Calculated properties

Crystal  Space group  Theory  Result  measured
mullite-type Fe4Bi2O9  -  rev-vdW-DF2  lattice parameter along the a axis 7.970 Å; lattice parameter b 8.491 Å; length of lattice vector c 5.975 Å  a = 7.976, b = 8.444, c = 6.006 Å (orthorhombic Pbam, 300 K, neutron powder diffraction, on the paper's own axes)
Au2Y  I4/mmm  r2SCAN+D4  lattice parameter along the a axis 3.711 Å; length of lattice vector c 8.993 Å  a = 3.691, c = 8.959 Å (MoSi2 type)